DFT results

Task: estimate the r²SCAN+D4 result for Bi2Sb2PoSe2 (R-3m).
Answer: V/N 31.6 Å3/atom

Task: estimate the DFT-r2SCAN result for Al5N4 (Cm).
Answer: V/N 11.2 Å3/atom

Task: estimate the DFT-r2SCAN result for Zr3O2 (R-3c).
Answer: V/N 14.4 Å3/atom

Q: What does r²SCAN+rVV10 give for InNbF8 (P21/c)?
A: The V/N is 15.7 Å3/atom.

Q: What does r²SCAN+rVV10 give for Zn2In2S5 (P3m1)?
A: The V/N is 21.8 Å3/atom.
Measurements on Zn2In2S5 (R3m) find a volume of 22.00 Å³/atom (diffraction).

Q: What does r²SCAN+rVV10 give for PtSnF7 (C2)?
A: The V/N is 13.5 Å3/atom.

Q: What does DFT-r2SCAN give for SrCuZnF7 (Pnma)?
A: The V/N is 12.5 Å3/atom.

Task: estimate the DFT-r2SCAN result for Fe3Ir4Ga (P4/mmm).
Answer: V/N 13.5 Å3/atom

Q: What does DFT-r2SCAN give for ScGa4N5 (Pmn21) (nonmagnetic calculation)?
A: The V/N is 11.5 Å3/atom.

Q: What does DFT-r2SCAN give for FeNi4Al6 (Immm)?
A: The V/N is 12.6 Å3/atom.

Q: What does DFT-r2SCAN give for BaAlSn3 (C2/m)?
A: The V/N is 31.4 Å3/atom.

Q: What does r²SCAN+U give for AgFeSiO4 (I-4)?
A: The V/N is 14.1 Å3/atom.

Task: estimate the r²SCAN+rVV10 result for Cr2SnSe5 (P-1).
Answer: V/N 22.4 Å3/atom

Task: estimate the r²SCAN+rVV10 result for SrCaAu2As2 (Pnnm).
Answer: V/N 23.2 Å3/atom

Q: What does DFT-r2SCAN give for CaNi4Si (Pmma) (no spin)?
A: The V/N is 13.3 Å3/atom.

Q: What does r²SCAN+U give for SrMn3O4 (P-43m)?
A: The V/N is 14.9 Å3/atom.

Task: estimate the r²SCAN+rVV10 result for Ta2Bi2O (P4/nmm).
Answer: V/N 20.7 Å3/atom

Task: estimate the r²SCAN+U result for Mn2IF3 (Pc).
Answer: V/N 20.1 Å3/atom

Q: What does DFT-r2SCAN give for Au3BeAl5 (Imm2)?
A: The V/N is 17.4 Å3/atom.

Q: What does r²SCAN+rVV10 give for La2CoSb3 (P4/nmm)?
A: The V/N is 27.6 Å3/atom.

Task: estimate the DFT-PBEsol result for Ti4CoPd11 (Amm2).
Answer: V/N 14.2 Å3/atom

Task: estimate the DFT-r2SCAN result for CaTi5Ag (P21/m).
Answer: V/N 20.1 Å3/atom

Q: What does r²SCAN+U give for Ba3Ni2O5 (Cmce)?
A: The V/N is 17.6 Å3/atom.

Q: What does DFT-r2SCAN give for Lu2FeCoC2 (P42/mcm)?
A: The V/N is 14.5 Å3/atom.